Computed values

compound  symmetry  case  functional  mean atomic volume [A^3/atom]  expt.
TbLaMn8C2  Amm2  -  PBE  13.6  -
BaHfTi2O7  Imma  -  r2SCAN  12.3  -
N1 W2  #141  -  PBEsol  11.9  -
Hf1 N3 V1 Zr1  #164  P-3m1 order with 0% unlike pairs  PBE  10.9  -
zinc-blende GaAs  #216  -  r2SCAN  22.7  volume = 22.59 Å³/atom (diffraction)
Ge1 Hf1 Mg2 O6  #146  -  LDA  10.2  -
C15 MgZn2  -  -  rev-vdW-DF2  16.1  MgZn2 (P63/mmc): volume = 16.23 Å³/atom (diffraction)
Br6 Cs3 Lu1  #225  at 1.5 GPa  r2SCAN  41.9  -
Hg2SSe  P-4m2  +0.5% uniaxial strain along [001]  Stillinger-Weber (force field)  26.6  -
double perovskite Cs2AgInF6  Fm-3m  -  PBEsol  18.3  -
NiAs-type NiBi  -  +2% uniaxial strain along [0001]  r2SCAN+SOC  19.4  -
Al8 Cu2 Pt1 Ru1  #21  -2.25% biaxial strain in the (001) plane  PBEsol  14.7  -
F10 Hf1 Sn3  #47  at 3 GPa  PET-OMAD-S (machine-learned potential)  12.9  -
Al1 Ga1 O3  #161  at 5 GPa  PBEsol  8.9  -
Co2Pt3Si10  I4/mmm  -  PBEsol  14.5  -
Ga4S3Te3  Immm  at 2 GPa  PBE+D3(BJ)  21.3  -
Ir1 Ni1 Si1  #216  -  r2SCAN  13.9  -
Ag1 Cr1 O2  #12  -2% biaxial strain in the (100) plane  MACE-MPA-0 (machine-learned potential)  12.4  unstrained Ag1 Cr1 O2 (R-3m): volume = 11.90 Å³/atom (diffraction)
ordered Ge0.25Si0.75O2  #5  +0.8% uniaxial strain along [010]  PBEsol  14.6  -
Al1 Bi1 O3  #140  -  SCAN  10.6  -
Br3 Cl3 Cs2 Pb2  #8  -  r2SCAN  38.9  -
Te4 Ti3  #12  -  PBE  24.2  -
Co1 Cu1 Ni2  #119  -  PBEsol  10.6  -
CaCuOSe  Pmmm  -  LDA  17.5  -